First-principles data

[r2SCAN] cadmium beryllium sulfide (Cd3BeS4) (space group #31): volume = 22.0 Å³ per atom
[HSE06] magnesium beryllium telluride (MgBe2Te3) (space group #36): volume = 25.6 Å³ per atom
[r2SCAN+rVV10] Mg4Se3S (space group Pmm2): volume = 25.1 Å³ per atom
[r2SCAN] NiPdSn4 (space group P4/mmm): volume = 21.4 Å³ per atom
[HSE06] thallium silver mercury selenide (TlAgHgSe3) (space group #8): volume = 29.4 Å³ per atom
[r2SCAN] TaRh2 intermetallic (space group #62), spin polarisation off: volume = 15.1 Å³ per atom
[r2SCAN+rVV10] Sc4GeTe3 (space group #166): volume = 24.2 Å³ per atom
[r2SCAN] sodium calcium neodymium fluoride (NaCaNdF6) (space group #143): volume = 12.8 Å³ per atom
[r2SCAN] uranium zirconium carbide (UZrC2) (space group #166): volume = 14.3 Å³ per atom
[r2SCAN] In4Se3 (space group Pnnm): volume = 28.6 Å³ per atom
[r2SCAN] Cu2ZnSiSeS3 (space group Pc): volume = 18.7 Å³ per atom
[r2SCAN] ordered ScSe0.5S0.5 (space group #166): volume = 19.0 Å³ per atom
[r2SCAN+rVV10] Ag7Te3S (space group #8): volume = 23.4 Å³ per atom
[r2SCAN] LaRhCd3 (space group Pnma): volume = 23.3 Å³ per atom
[HSE06+D3] InGeTe3 (space group #162): volume = 29.7 Å³ per atom
[r2SCAN+rVV10] chalcopyrite TlCuS2 (space group #122): volume = 21.9 Å³ per atom [expt.: volume = 21.87 Å³/atom (diffraction)]
[r2SCAN+rVV10] CaNb6Sn6 intermetallic (space group #191): volume = 21.5 Å³ per atom
[HSE06] Ag2BeGeO4 (space group Pc): volume = 12.0 Å³ per atom
[r2SCAN+rVV10] palladium gallium telluride (Pd2GaTe) (space group #59): volume = 18.7 Å³ per atom
[r2SCAN] manganese gallium carbide (Mn3GaC) (space group #221): volume = 12.6 Å³ per atom [expt.: volume = 11.83 Å³/atom (diffraction)]
[HSEsol] chalcopyrite CuAlS2 (space group I-42d): volume = 18.1 Å³ per atom [expt.: volume = 18.57 Å³/atom (diffraction)]
[r2SCAN+rVV10] CdIn2GeN4 (space group I-42m): volume = 14.2 Å³ per atom
[HSE06] ordered Ge0.4375Si0.5625 (space group #1): volume = 21.2 Å³ per atom
[r2SCAN] lead gallium oxide (PbGa3O6) (space group #148): volume = 11.9 Å³ per atom